Formula & Space group & Case & Method & Remark & Result & expt. \\
\hline
CaP2Rh2 & #139 & - & PBEsol & - & net magnetization 0.00 μ_B/atom & - \\
aluminium tantalate (AlTaO4) & #109 & temperature: 300 & Boltzmann equation in r2SCAN & - & r2SCAN direction-averaged lattice thermal conductivity κL at 300 K 10.8 W m-1 K-1 & AlTaO4 (C2/m): thermal conductivity = 3.9 W/(m K) (polycrystal, 94.5% dense, 298 K, laser flash with DSC heat capacity) \\
caesium peroxide (Cs2O2) & #71 & - & GW (G0W0 from r2SCAN) & - & calculated band gap 3.86 eV & - \\
FePS & #14 & - & HSE06 & - & calculated minimum direct band gap 1.17 eV & - \\
CRu3Sn & #221 & - & r2SCAN & - & flat-surface absorptance averaged over the solar spectrum 46 %; plasmonic figure of merit −ε′/ε″ at 633 nm 0.00; R at 633 nm 61 %; T_vis (daylight, 10 nm thick film) 13 % & - \\
LaMgZn2 & #225 & - & r2SCAN & - & 300 K resistivity of 8-nm-wide square nanowires calculated with the r²SCAN functional 34.2 uOhm cm & - \\
Si3AsP2Cl3 & P31m & - & r2SCAN & - & D_calc 2.47 g/cm^3; ΔE vs. competing phases 26 meV/atom; E_coh per atom 3.73 eV per atom & - \\
zirconium mononitride (ZrN) & #129 & - & r2SCAN & - & V/N 11.4 Å³/atom & ZrN (Fm-3m): volume = 11.99 Å³/atom (diffraction) \\
GeS2 & P42/nmc & gap: HSE06, wavelength: 589, thickness: 500 & r2SCAN & - & calculated Kane energy at the minimum direct band gap 1.28 eV & - \\
BF6Na3 & #225 & - & r2SCAN+rVV10 & - & net magnetization 0.00 μ_B/atom & - \\
AlCaIr & #63 & - & r2SCAN with the coupling to phonons & - & r2SCAN Sommerfeld coefficient 4.08 mJ/(mol K²) & - \\
Ca2Cd4MgNaPd2 & #127 & - & r2SCAN & - & flat-surface absorptance averaged over the solar spectrum 22 %; plasmonic figure of merit −ε′/ε″ at 633 nm 2.05; R at 633 nm 81 %; T_vis (daylight, 10 nm thick film) 46 %; reflectance contrast between polarisations at 633 nm 3 points; second-highest principal plasma energy divided by the highest 0.92 & - \\
sodium metaantimonite (NaSbO2) & #15 & - & r2SCAN+rVV10 with independent particles and HSE06's gap, where absorption reaches 1 per μm & by direct transitions alone, 0.41 eV above the indirect gap & E(α = 1 μm⁻¹) 2.59 eV & - \\
HfS5SeZr & #6 & - & r2SCAN & - & average electron effective mass 0.26 m0 & - \\
YZnSnH & P3m1 & - & r2SCAN & - & average electron effective mass 0.26 m0 & - \\
Li2CaY4Cu3 & P4/mmm & - & r2SCAN & - & net magnetization 0.00 μ_B/atom & - \\
lithium metaborate (LiBO2) & #29 & - & r2SCAN & - & strongest IR line intensity at 770–1250 cm⁻¹ normalized to the sum over the entire spectrum 14 %; integrated intensity of the strongest infrared band in the 770–1250 cm⁻¹ region 461 km/mol per formula unit; integrated infrared intensity per unit volume over the 770–1250 cm⁻¹ region 82.41 km/mol per Å³ & - \\
CaB2C2 & I4/mcm & - & the Wannier-Mott model (on r2SCAN's masses and permittivity) & - & a_exc (Wannier-Mott) 12.0 angstrom; exciton binding energy Eb (Wannier–Mott model) 0.050 eV & - \\
Bi3RbTeTi3 & #166 & - & r2SCAN & - & V/N 27.7 Å³/atom & - \\
Au2BaSi2 & #139 & - & r2SCAN & - & D_calc 9.14 g/cm^3; E_coh per atom 4.10 eV per atom; total DOS at the Fermi energy 0.358 per eV per atom & - \\
IrLi & #160 & pair: Ir Li & a learned potential, in random cells that it relaxed and DFT didn't & - & E_ord (MLIP energies, cells relaxed with the MLIP and not DFT) 192 meV/atom & - \\
As2NiY2 & #194 & - & r2SCAN+rVV10 & - & formation energy -1.43 eV per atom & - \\
Li2SnTeO6 & R3 & - & r2SCAN & - & average electron effective mass 0.49 m0 & - \\
magnesium difluoride (MgF2) & #87 & - & HSE06 & - & calculated minimum direct band gap 9.57 eV & MgF2 (P42/mnm): optical gap = 11.8 eV (single crystal, approximate one-photon absorption edge) \\